Simulation summary

1. orthorhombic Ga8Fe3Lu3 (Immm): DFT (PBE) volume per atom 16.9 Å3/atom
2. trigonal SnNb2O6 (P-3m1), under 4 GPa pressure: PBE0@PBE calculated smallest direct gap 2.977 eV
3. trigonal Ti3HfO8 (P3m1): DFT (PBE) (remark: doubtful) volume per atom 26.1 Å3/atom
4. rhombohedral Zn2STe (R3m), under biaxial strain of -0.8% in the (0001) plane: PBE+D3 volume per atom 23.8 Å3/atom
5. orthorhombic Cu3PBi (Pmm2): PBE+D3(BJ) formation energy 0.17 eV per atom
6. trigonal MoTi2N3 (P-3m1), under 5 GPa pressure: SCAN density of states within about 0.2 eV of the Fermi energy 0.487 states/eV per atom
7. brizziite (NaSbO3), under biaxial strain of -1.2% in the (0001) plane: DFT (PBE) strain energy 3.600 meV atom⁻¹, average in-plane stress (σ_xx + σ_yy)/2 (tensile > 0) -3.341 GPa
8. w-AlN, under 3 GPa pressure: DFT (PBE) a-axis length 3.117 Å, unit cell dimension c 4.996 Å, calculated density 3.238 g/cm3, mean nearest-neighbour (NN) spacing 1.895 Å, shortest bond length from Al to its first coordination sphere 1.895 Å, distance from aluminum to the furthest atom in its first coordination sphere 1.906 Å [expt.: AlN (hexagonal, P63mc) at ambient pressure: density 3.26 g/cm³ (theoretical); AlN (wurtzite, P63mc) at ambient pressure: a = 3.111, c = 4.978 Å (bulk macrocrystals)]
9. α-GeSe: DFT-LDA lowest q = 0 optical phonon frequency ν_opt (minus sign if imaginary) 30.84 cm⁻¹
10. orthorhombic ZnCuMg (Imma), under biaxial strain of +1.6% in the (001) plane: DFT (PBEsol) distance from magnesium to the furthest atom in its first coordination sphere 3.125 Å, ε_zz (z normal to the (001) plane) -1.161 %
11. Zn2PBr, 2D form, uniaxially strained by -1.5% along a shortest lattice vector: r2SCAN+D3(BJ) strain energy 1.462 meV atom⁻¹, in-plane uniaxial stress (+ tensile, − compressive) -0.906 N/m
12. hexagonal ZnNaCO3F (P-6m2): GW (G₀W₀@PBE) calculated E_gap 4.54 eV
13. 2H-MoTe2 (P63/mmc), under biaxial strain of +0.75% in the (0001) plane: optB88-vdW hole effective mass (harmonic mean over directions) 1.262 m₀, strain energy 1.640 meV atom⁻¹, average in-plane stress (σ_xx + σ_yy)/2 (tensile > 0) 1.235 GPa
14. orthorhombic Ga3In2N2As3 (Imm2), [100] axis strained uniaxially by +1%: PET-MAD-S 1.6 (machine-learned potential) strain energy 0.690 meV atom⁻¹, longitudinal stress in uniaxial tension (+) or compression (−) 1.127 GPa
15. cubic WNa2O4, [111] axis strained uniaxially by -3%: DFT (PBEsol) volume per atom 13.3 Å3/atom [expt.: unstrained WNa2O4 (Fd-3m): volume 13.59 Å³/atom (298 K, diffraction)]
16. monoclinic Sn2Ni3Sb2 (Cm), biaxially strained by +2% in the (001) plane, cell otherwise fixed: DFT-LDA density of states within about 0.2 eV of the Fermi energy 0.430 states/eV per atom, strain energy 11.03 meV atom⁻¹, average in-plane stress (σ_xx + σ_yy)/2 (tensile > 0) 4.904 GPa
17. L11 CuNi: DFT (PBEsol) Fermi velocity averaged over the Fermi surface 3.516 10⁵ m/s, maximum atom-resolved spin moment 0.094 μB
18. orthorhombic Mn2Ca3O7 (Cmc21), ε = +3% along [001], all other strain components zero: DFT-LDA maximum atom-resolved spin moment 2.843 μB
19. rhombohedral HgCdSSe (R3m), under biaxial strain of -2% in the (0001) plane: PET-MAD-S 1.6 (machine-learned potential) (remark: without LO-TO splitting) highest-frequency Γ mode without LO–TO splitting 261 cm⁻¹
20. monoclinic SnZrO4 (C2), at the lattice parameters of GeSnO4: DFT (PBEsol) (remark: doubtful) mean nearest-neighbour (NN) spacing 1.933 Å, avg. NN distance at the Zr site (4 neighbors) 1.944 Å
21. orthorhombic CrCoO4 (Pnma), shear strain of +1.5% between the [001] and [100] directions: PET-OMat-S (machine-learned potential) strain energy 0.263 meV atom⁻¹, τ_shear 0.408 GPa
22. orthorhombic RuWO4 (Cmmm): DFT (PBEsol) density of states within about 0.2 eV of the Fermi energy 0.496 states/eV per atom
23. orthorhombic SnZnPAs (I212121), biaxially strained by +2% in the (001) plane, cell otherwise fixed: PET-MAD-S 1.6 (machine-learned potential) strain energy 8.171 meV atom⁻¹, average in-plane stress (σ_xx + σ_yy)/2 (tensile > 0) 2.596 GPa
24. monoclinic SnCd2SiN4 (Pc), shear strain of +1.5% between the [010] and [001] directions: HSE06@PBE calculated smallest direct gap 1.611 eV